DFT results

formula & space group & case & measured & method & remark & result \\
\hline
TiCoPtAl & P4222 & - & - & EAM (force field) & - & lowest optical phonon at the zone centre (negative if imaginary) -61.44 cm⁻¹ \\
Ti$_{5}$Co$_{2}$ & C2/c, No. 15 & under uniaxial strain of +2% in the [010] direction, other dimensions fixed & - & r2SCAN meta-GGA & doubtful: the average over energy may be far from the value at the Fermi level itself, and can even change the other way & density of states within about 0.4 eV of the Fermi level 0.893 states/eV per atom \\
Ni2AgAl3 & P3m1 & - & - & mBEEF & - & formation energy -0.23 eV/atom \\
Ba$_{2}$Mo$_{2}$NO$_{5}$ & P4/mmm, No. 123 & - & - & DFT (PBEsol) & - & volume 12.9 Å³/atom \\
Sr$_{3}$V$_{2}$O$_{8}$ (strontium orthovanadate) & C2/m, No. 12 & in the Ca$_{3}$V$_{2}$O$_{8}$ lattice & - & DFT (PBEsol) & - & electron effective mass 1.88 m_e \\
FePd$_{3}$Ni$_{4}$ & I4/mmm, No. 139 & - & - & HISS & - & theoretical band gap 0.00 eV \\
Cr2Pd3Pt3 & Fmmm & spins alternating (100) planes & - & DFT (PBEsol) & - & density of states within about 0.4 eV of the Fermi level 1.305 states/eV per atom; largest spin moment on one atom 2.720 μB \\
NbMoCo & Cm, No. 8 & under 7.5 GPa pressure & - & r2SCAN+rVV10 & - & volume 14.1 Å³/atom \\
Ti2TaOs & P4/mmm & - & - & DFT (PBEsol) & - & volume 15.6 Å³/atom \\
CuBiO$_{2}$ & P2$_{1}$/m, No. 11 & - & - & DD-r2SCANH & - & theoretical smallest direct gap 2.220 eV \\
Ti$_{7}$Mn$_{2}$ & C2/m, No. 12 & (001) in-plane biaxial strain of +1.6%, no out-of-plane cell relaxation & - & vdW-DF-C09 & - & theoretical band gap 0.00 eV \\
FeMnPtPd2Ni3 & Pm & at 6 GPa & - & HSE06 hybrid DFT & doubtful: the cell isn't fully relaxed & theoretical band gap 0.00 eV \\
AgAlTe$_{2}$ (silver aluminum telluride) & Amm2, No. 38 & - & - & DFT-LDA & doubtful: it includes the strain energy of another functional's geometry & formation energy -0.18 eV/atom \\
TaW$_{3}$ & Immm, No. 71 & - & - & PET-OMAD-S (machine-learned potential) & - & shear modulus (Hill average) 100.9 GPa; Young's modulus (Hill average) 268.5 GPa; Poisson's ratio (Hill average) 0.331; longitudinal speed of sound in a polycrystal 4.596 km/s; transverse speed of sound in a polycrystal 2.313 km/s; elastic Debye temperature 305.7 K \\
NbTa$_{3}$B$_{4}$ & Pmm2, No. 25 & - & - & MACE-MPA-0 (machine-learned potential) & - & formation energy -0.82 eV/atom \\
MgPd$_{5}$Sn & P4/mmm, No. 123 & - & - & DFT (PBEsol) & - & volume 16.6 Å³/atom \\
Pt$_{5}$Ni$_{4}$Ag & P4/mmm, No. 123 & - & - & PET-OMat-S (machine-learned potential) & without LO-TO splitting & highest zone-center phonon 235 cm-1 \\
ScGaAl2N4 & Pm & Pm order with 62% unlike pairs & - & HSE06 hybrid DFT & - & lattice constant a 5.095 Å; lattice constant b 3.221 Å; lattice constant c 5.629 Å; density 4.039 g/cm³; mean distance to the nearest neighbour 1.913 Å \\
cubic potassium hexafluorogermanate & - & - & K2GeF6 (P-3m1): formation enthalpy = -2603 kJ/mol (at 298 K, by solution calorimetry) & r2SCAN meta-GGA & - & formation energy -2.99 eV/atom \\
21R-silicon carbide & - & sheared by +6.75% between the [1$\bar{1}$00] and [0001] axes & unstrained SiC (3C, F-43m): smallest direct gap = 6.0 eV (298 K) & HSE06 hybrid DFT & - & theoretical smallest direct gap 3.717 eV \\
ScBiO$_{4}$ & Cmmm, No. 65 & under 4 GPa pressure & - & PET-MAD-S 1.6 (machine-learned potential) & - & volume 12.6 Å³/atom \\
Hg4SSeTe2 & I-4 & +1.6% biaxial strain in the (100) plane & - & DFT (PBEsol) & - & energy relative to the unstrained cell 1.649 meV/atom; mean in-plane stress, positive in tension 0.583 GPa \\
Co$_{5}$Ni$_{2}$Si$_{2}$Ge$_{2}$ & P3m1, No. 156 & - & - & MACE-MPA-0 (machine-learned potential) & - & volume 11.8 Å³/atom \\
MnCoSe$_{2}$ & P$\bar{4}$m2, No. 115 & - & - & r2SCAN+SOC & - & density of states within about 0.2 eV of the Fermi level 0.763 states/eV per atom; largest spin moment on one atom 3.699 μB; largest orbital moment on one atom, in size 0.100 μB \\